PET-OMat-S (machine-learned potential) predicts that a sheet of Pt3TeS2Se3 (remark: doubtful: the cell and its end members may not have kept one structure) has an energy of mixing from PtSSe and PtTeSe as such sheets of -4.270 meV/atom.

DFT-PBEsol gives a neutral Zn-on-Cd antisite (Zn_Cd) in orthorhombic ordered Cd0.25Zn0.75S0.5Se0.5 in Cmm2, No. 35 (supercell size: 32 atoms) a mean outward shift of the defect site's first shell of neighbours of -0.146 Å and a largest shift of a host atom of 0.153 Å.

DFT-PBEsol predicts that a Cd dopant on an In site (Cd_In) in trigonal InGaAlP3 in P3m1, No. 156 (sublattice concentration 1/4) (remark: doubtful: it includes the strain energy of another functional's geometry) has a substitution energy of 0.92 eV.

PET-OMat-S (machine-learned potential) predicts that orthorhombic FeCoB2 in Pmn2_1, No. 31 has a bulk modulus of 275 GPa.

PBE0@PBE predicts that a sheet of 3R-GaSe (4-layer) has a calculated band gap of 2.43 eV. Experiment gives GaSe (R3m) a band gap of 2.3 eV (film, doped, 3 layers, 77 K, Scanning tunnelling spectroscopy).

TPSS predicts that cubic elpasolite Rb2KVF6 has a largest spin moment on one atom of 1.852 μB.

DFT-r2SCAN predicts that a (110) slab of tetragonal MnFeCo2 in P4mm, No. 99 (6.9 Å thin film) (remark: doubtful: it includes the strain energy of another functional's geometry) has a surface energy of 1.57 J/m2.

DFT-PBE gives Al4As2PSb in Pm a formation energy of -0.41 eV/atom.

DFT (LDA) gives a sheet of 2H-MoTe2 in P6_3/mmc, No. 194 (4-layer) a calculated smallest direct gap of 1.044 eV. Experiment gives bulk MoTe2 (P63/mmc) a smallest direct gap of 1.06 eV (spectroscopic ellipsometry).

DFT-PBE predicts that a (111) slab of cubic Cu3Pt in Pm-3m, No. 221 (4.3 Å thin film) has a surface energy of 1.42 J/m2.

DFT-PBE gives a neutral missing Mo atom (V_Mo) (site 2 of 3) in hexagonal ZrMoN2 in P-6, No. 174 (relative to the pure elements, supercell of 36 atoms) a formation energy of 4.03 eV.

DFT-PBE predicts that a (110) slab of tetragonal Ta2V in I4/mmm, No. 139 (11.2 Å thin film) (remark: doubtful: it includes the strain energy of another functional's geometry) has a surface energy of 2.37 J/m2.

HSE06@PBE gives a (0001) slab of hexagonal diamond (C) (film thickness: 8.3 Å, termination: H) an electron affinity of 0.68 eV.

DFT-r2SCAN gives monoclinic HfSnSiGeO8 in Cm, No. 8 a calculated band gap of 2.84 eV.

MACE-MPA-0 (machine-learned potential) gives trigonal TaNbSi in P3m1, No. 156 a shear modulus (Hill average) of 26.83 GPa, a Young's modulus (Hill average) of 75.94 GPa, an elastic constant C11 of 171.0 GPa, an elastic constant C12 of 110.6 GPa, an elastic constant C13 of 156.2 GPa and an elastic constant C33 of 259.7 GPa.

PBE+D3 gives a neutral missing Al atom (V_Al) (site 1 of 3) in monoclinic ordered Al0.75Ga0.25P in Cm, No. 8 (relative to the pure elements, supercell of 32 atoms) (remark: doubtful: it includes the strain energy of another functional's geometry) a formation energy of 4.72 eV.